Simulation summary

In the lab, CaTe (Fm-3m) shows a volume of 31.93 Å³/atom (diffraction).
Task: estimate the SevenNet-l3i5 (machine-learned potential) result for CsCl-type CaTe.
Answer: volume 30 Å³/atom

Q: What does r2SCAN give for AgCo$_2$S$_4$ [Fd-3m] (P = 7.5 GPa)?
A: The volume is 15 Å³/atom.

Task: estimate the HSE06 result for Bi$_2$Pb$_2$NaRb [P3m1] (with the lattice vectors of RbNaPb$_2$Sb$_2$).
Answer: nearest-neighbor distance averaged over all atoms 3.176 Å and average first-shell bond length around the Bi site 3.113 Å

Q: What does r2SCAN give for CoRb$_3$H$_6$ [Fm-3m] ((111) in-plane biaxial strain of +2.4%, no out-of-plane cell relaxation)?
A: The electron effective mass m* is 0.72 m0.

Q: What does HSE06 give for ZnNi$_3$O$_7$ [R-3]?
A: The enthalpy of formation is -0.8 eV/atom.

Q: What does MACE-MPA-0 (machine-learned potential) give for AgLi$_3$I$_4$ [Pmm2]?
A: The volume is 35 Å³/atom.

Q: What does HISS give for SnCoMnHf [F-43m]?
A: The Poisson's ratio (Voigt–Reuss–Hill average) is 0.213, the v$_L$ (polycrystal) is 5.724 km/s, the isotropic aggregate V$_S$ is 3.458 km/s and the Debye temperature from elastic constants is 465.1 K.

Task: estimate the r2SCAN result for CsErCdTe3 [Cmcm] (+0.75% uniaxial strain along [001]).
Answer: largest atomic spin magnetic moment 2.841 μB